orthorhombic tridymite (silica) [C222<sub>1</sub>], +1% strain applied along the [010] axis / LDA / computed smallest direct gap 5.828 eV; vs expt.: unstrained SiO2 (P42/mnm): optical gap 8.75 eV (single crystal, 290 K, optical absorption threshold)
t-hafnium oxide, +2.4% strain along the [001] axis, no transverse cell relaxation / HSE06@PBE / computed smallest direct gap 6.532 eV; vs expt.: unstrained HfO2 (monoclinic, P21/c): smallest direct gap 5.61 eV (powder, 300 K, diffuse reflectance)
Zn<sub>5</sub>S<sub>2</sub>Se<sub>3</sub> [I-4m2] / HSE06 / computed smallest direct gap 2.580 eV; vs expt.: ZnS0.4Se0.6 (alloy, F-43m): band gap 2.83 eV (film, optical transmittance)
TiO2 [P42/nmc], on the lattice of ZrO2 / PBE0 / computed smallest direct gap 4.283 eV; vs expt.: unstrained TiO2 (anatase, I41/amd): smallest direct gap 3.5 eV
Cs<sub>3</sub>CuO [P6<sub>3</sub>/mmc], +1% strain applied along the [1-100] axis / PBE+D3(BJ) / computed smallest direct gap 1.382 eV
bismuth telluride, two-dimensional (2D) nanosheet, biaxial strain ε<sub>∥</sub> = +2% / SCAN / computed smallest direct gap 1.293 eV
h-boron nitride / GW (G0W0@PBE) / computed smallest direct gap 4.915 eV; vs expt.: BN (hexagonal (layered), P63/mmc): smallest direct gap 6.42 eV (film, 300 K, photocurrent excitation spectroscopy)
Li<sub>2</sub>TaNbO<sub>6</sub> [R3] / HSE06@PBE / computed smallest direct gap 6.030 eV
corundum-type gallium oxide / PBEsol / computed smallest direct gap 2.953 eV; vs expt.: smallest direct gap 5.3 eV (α (corundum))
HfSnO<sub>4</sub> [P-4m2], pressure: 3 GPa / HSE06@PBE / computed smallest direct gap 3.514 eV
NaLuTi<sub>2</sub>O<sub>6</sub> [Amm2], pressure: 5 GPa / PBE / computed smallest direct gap 2.906 eV
scandium aluminate [Cm], -1.2% strain applied along the [001] axis / PBE / computed smallest direct gap 4.199 eV
GeTiO<sub>4</sub> [F-43m], using the GeSiO<sub>4</sub> cell parameters / HSE06 / computed smallest direct gap 7.016 eV
AlInGa2O6 [P-3m1], +0.5% (0001) biaxial strain / PBEsol+D3 / computed smallest direct gap 2.125 eV
HfGe [F-43m], using the PbGe cell parameters / RPBE / computed smallest direct gap 0.529 eV
monoclinic AlNbO4 [C2/m], -0.5% uniaxial strain along [001] / PBEsol / computed smallest direct gap 3.849 eV
SnGeSi2O8 [Immm], +1% uniaxial strain along [100] / r²SCAN / computed smallest direct gap 3.268 eV
calcium zirconate [P3m1] / LDA (VWN) / computed smallest direct gap 3.631 eV
BaSrZr2O6 [Fm-3m] / rSCAN / computed smallest direct gap 3.809 eV
Mg<sub>4</sub>S<sub>2</sub>SeTe [P3m1] / HSE06 / computed smallest direct gap 2.309 eV
Ba2ZrPbO6 [P4/mmm] / vdW-DF-C09 / computed smallest direct gap 1.319 eV
Sc<sub>2</sub>GaAlO<sub>6</sub> [Cm] / B3LYP / computed smallest direct gap 4.945 eV
TiSi<sub>3</sub>C<sub>4</sub> [P3m1], using the HfSi<sub>3</sub>C<sub>4</sub> cell parameters / PBE / computed smallest direct gap 1.095 eV
WPCl, two-dimensional (2D) nanosheet / PBE / computed smallest direct gap 0.777 eV
zinc selenide [P4<sub>2</sub>/mnm] / HSE06@PBE / computed smallest direct gap 2.484 eV; vs expt.: ZnSe (F-43m): band gap 2.7 eV (bulk)
SnGeN<sub>2</sub> [Ima2], +1.5% equibiaxial strain in (001) / HSE06@PBE / computed smallest direct gap 2.104 eV
GaSbSeTe<sub>2</sub>, two-dimensional (2D) nanosheet / HSE03 / computed smallest direct gap 1.351 eV
KLaInTaO<sub>6</sub> [P4mm] / HSEsol / computed smallest direct gap 3.659 eV
HgZnTe<sub>2</sub> [R3m] / PBEsol0 / computed smallest direct gap 1.442 eV
yttrium oxide [P-3m1], using the La<sub>2</sub>O<sub>3</sub> cell parameters / LAK / computed smallest direct gap 3.946 eV; vs expt.: unstrained Y2O3 (Ia-3): band gap 5.6 eV (approximate value)
LiScCoH<sub>5</sub> [P4/nmm], -1.5% equibiaxial strain in (001) / PBE / computed smallest direct gap 0.259 eV
HgZn<sub>4</sub>S<sub>3</sub>Se<sub>2</sub> [Cm], -1% equibiaxial strain in (0001) / HSE06@PBE / computed smallest direct gap 1.079 eV